A neutral Mn-on-Ni antisite (MnNi) in NiMnNa2O4 (P2/m, no. 10) (simulation box of 32 atoms) was studied in HSE (remark: doubtful: the run may have ended in a false, metastable or unconverged electronic or spin state), where its computed width of the largest electronic gap close to EF equals 0.969 eV, its computed E_LUMO − E_HOMO equals 0.000 eV, its total spin magnetic moment of the cell equals 21 μ_B and its largest local spin magnetic moment μ_spin equals 3.701 μ_B.
Ag3PSe4 (Pmn21, no. 31) was studied in HSE, where its computed width of the largest electronic gap close to EF equals 1.324 eV and its computed E_LUMO − E_HOMO equals 1.324 eV.
Within MS0, a neutral vacant Mg site (VMg) (site 2 of 2) in ZnCdMg2O4 (P4/mmm, no. 123) (simulation box of 32 atoms) (remark: doubtful: the moment doesn't fit the electron count, so bands are partly filled on this k-mesh) is found to have a computed width of the largest electronic gap close to EF of 1.314 eV and a computed E_LUMO − E_HOMO of 0.000 eV.
palladium(II) oxychloride (I41/amd, no. 141) was studied in HSE, where its computed width of the largest electronic gap close to EF equals 2.494 eV and its computed E_LUMO − E_HOMO equals 2.494 eV.
Ge substituting for Sn (site 1 of 2) in MgSnO2 (Pmm2) (1 in 6) was studied in HSE, where its computed width of the largest electronic gap close to EF equals 1.991 eV and its computed E_LUMO − E_HOMO equals 1.991 eV.
A neutral Si-on-Ti antisite (SiTi) in titanium orthosilicate (F-43m, no. 216) (simulation box of 24 atoms) was studied in GGA-PBEsol, where its computed width of the largest electronic gap close to EF equals 3.681 eV and its computed E_LUMO − E_HOMO equals 3.681 eV.
Within GAM, a Pb-on-Sn substitution (PbSn) in wurtzstannite CZTS (1 of 4 replaced) is found to have a computed width of the largest electronic gap close to EF of 0.895 eV and a computed E_LUMO − E_HOMO of 0.020 eV.
A neutral Ge-on-Si antisite (GeSi) (site 4 of 5) in GeSi2 (P-4m2, no. 115) (simulation box of 48 atoms) was studied in DD-RSH-CAM, where its computed width of the largest electronic gap close to EF equals 0.910 eV and its computed E_LUMO − E_HOMO equals 0.910 eV.
A Sb-on-As substitution (SbAs) (next to 4 Ga) in AlGa4P3As2 (Cm, no. 8) (1 of 6 replaced) was studied in r²SCAN0+SOC, where its computed width of the largest electronic gap close to EF equals 2.720 eV and its computed E_LUMO − E_HOMO equals 2.720 eV.
Li4SrBi2 (R-3m) was studied in DD-RSH-CAM, where its computed width of the largest electronic gap close to EF equals 1.012 eV and its computed E_LUMO − E_HOMO equals 1.012 eV.
A N-on-O substitution (NO) in barium iron niobate (Fm-3m, no. 225) (1 of 24 replaced) was studied in HSE (remark: not the ground state), where its computed width of the largest electronic gap close to EF equals 1.060 eV, its computed E_LUMO − E_HOMO equals 1.060 eV, its total spin magnetic moment of the cell equals 19 μ_B and its largest local spin magnetic moment μ_spin equals 4.191 μ_B.
Within LAK, AlGa6Sb7 (R3, no. 146) is found to have a computed width of the largest electronic gap close to EF of 0.867 eV and a computed E_LUMO − E_HOMO of 0.867 eV.
Within B1WC, a Nb-on-Sn substitution (NbSn) in LiNbO3-type zinc metastannate (R3c, no. 161) (25% Nb substitution) (remark: doubtful: the moment doesn't fit the electron count, so bands are partly filled on this k-mesh) is found to have a computed width of the largest electronic gap close to EF of 3.044 eV, a computed E_LUMO − E_HOMO of 0.000 eV, a total spin magnetic moment of the cell of 0.749 μ_B and a largest local spin magnetic moment μ_spin of 0.538 μ_B. When undoped ZnSnO3 (R3c) is measured, the band gap is 3.4 eV.
A Se-on-Te substitution (SeTe) (next to 1 Ag, 1 In and 2 Mn) in InMnAgTe3 (P1, no. 1) (1 of 18 replaced) was studied in HSE, where its computed width of the largest electronic gap close to EF equals 1.246 eV, its computed E_LUMO − E_HOMO equals 1.246 eV, its total spin magnetic moment of the cell equals 0.000 μ_B and its largest local spin magnetic moment μ_spin equals 4.578 μ_B.
Within HSE, a P-on-N substitution (PN) (site 3 of 6) in AlIn3Sc4N8 (Pmm2, no. 25) (1 of 16 replaced) is found to have a computed width of the largest electronic gap close to EF of 1.018 eV and a computed E_LUMO − E_HOMO of 1.018 eV.
Within HSE, As substituting for B in wurtzite BP (P63mc) (1 in 24) is found to have a computed width of the largest electronic gap close to EF of 0.684 eV. Experimentally, undoped BP (zinc blende, F-43m) has a band gap of 2.0 eV.
Within r²SCAN+rVV10, a neutral Sc-on-Y antisite (ScY) in AlSc2YN4 (R-3m, no. 166) (simulation box of 32 atoms) is found to have a computed width of the largest electronic gap close to EF of 0.541 eV and a computed E_LUMO − E_HOMO of 0.541 eV.
Within MN15, a Cl-on-Br substitution (ClBr) in MgRbSbBr6 (P312, no. 149) (2.78% Cl substitution) is found to have a computed width of the largest electronic gap close to EF of 5.230 eV and a computed E_LUMO − E_HOMO of 5.230 eV.
Within PBE0, a neutral vacant Rb site (VRb) (8-fold site) in AlRb3F6 (I4/m, no. 87) (simulation box of 30 atoms) (remark: doubtful: the run may have ended in a false, metastable or unconverged electronic or spin state) is found to have a computed width of the largest electronic gap close to EF of 8.382 eV, a computed E_LUMO − E_HOMO of 0.000 eV, a total spin magnetic moment of the cell of 0.500 μ_B and a largest local spin magnetic moment μ_spin of 0.133 μ_B.
Within HSE, an I-on-Se substitution (ISe) in Cd4SSeTe2 (Amm2, no. 38) (1 of 4 replaced) is found to have a computed width of the largest electronic gap close to EF of 1.266 eV and a computed E_LUMO − E_HOMO of 0.000 eV.
Tl2MoNaF6 (Fm-3m, no. 225) was studied in PBEsol0, where its computed width of the largest electronic gap close to EF equals 3.351 eV, its computed E_LUMO − E_HOMO equals 3.351 eV and its largest local spin magnetic moment μ_spin equals 1.959 μ_B.
Within PBE0, Hg substituting for Zn in ZnBr2 (I-42d) (1 in 10) is found to have a computed width of the largest electronic gap close to EF of 4.643 eV and a computed E_LUMO − E_HOMO of 4.643 eV.
An atomically thin sheet of ReWTaS6 was studied in HISS, where its computed width of the largest electronic gap close to EF equals 2.110 eV and its computed E_LUMO − E_HOMO equals 2.110 eV.
Within r²SCAN, a Mg-on-Cd substitution (MgCd) in cadmium tin phosphide chalcopyrite (1 of 8 replaced) is found to have a computed width of the largest electronic gap close to EF of 0.905 eV and a computed E_LUMO − E_HOMO of 0.905 eV. When undoped CdSnP2 (I-42d) is measured, the band gap is 1.17 eV.
Within DD-r²SCANH, a neutral vacant Br site (VBr) (4-fold site) in ordered K0.5Li0.5Br (Cmcm, no. 63) (simulation box of 32 atoms) is found to have a computed width of the largest electronic gap close to EF of 4.371 eV, a computed E_LUMO − E_HOMO of 2.188 eV, a total spin magnetic moment of the cell of 1 μ_B and a largest local spin magnetic moment μ_spin of 0.012 μ_B.
Within HSE, RhYSr3O6 (R-3c, no. 167) is found to have a computed width of the largest electronic gap close to EF of 4.122 eV and a computed E_LUMO − E_HOMO of 4.122 eV.
Within HSE, a Ta-on-Se substitution (TaSe) (site 1 of 2) in gamma-gallium selenide (7.14% Ta substitution) (remark: doubtful) is found to have a computed width of the largest electronic gap close to EF of 0.841 eV. When undoped GaSe (R3m) is measured, the band gap is 2.1 eV (Photoluminescence).
Within DD-r²SCANH, a neutral vacant Si site (VSi) (site 1 of 3) in Si9C (I-4, no. 82) (simulation box of 30 atoms) is found to have a computed width of the largest electronic gap close to EF of 0.283 eV and a computed E_LUMO − E_HOMO of 0.283 eV.
A neutral Mg-on-Pd antisite (MgPd) in CuPdMgO4 (Imma, no. 74) (simulation box of 28 atoms) was studied in HISS (remark: doubtful: the run may have ended in a false, metastable or unconverged electronic or spin state), where its computed width of the largest electronic gap close to EF equals 1.481 eV and its computed E_LUMO − E_HOMO equals 0.000 eV.
A Pd-on-Ag substitution (PdAg) in silver tetracyanoborate (P-43m, no. 215) (1 of 4 replaced) was studied in DD-r²SCANH, where its computed width of the largest electronic gap close to EF equals 7.003 eV, its computed E_LUMO − E_HOMO equals 7.003 eV, its total spin magnetic moment of the cell equals 1 μ_B and its largest local spin magnetic moment μ_spin equals 0.831 μ_B.
Within r²SCAN0, chalcopyrite-type CuPN2 is found to have a computed width of the largest electronic gap close to EF of 4.359 eV and a computed E_LUMO − E_HOMO of 4.359 eV.
Cd substituting for In in InGa5S6 (P3m1) (1 in 4) was studied in DD-RSH-CAM, where its computed width of the largest electronic gap close to EF equals 1.744 eV, its total spin magnetic moment of the cell equals 1 μ_B and its largest local spin magnetic moment μ_spin equals 0.136 μ_B.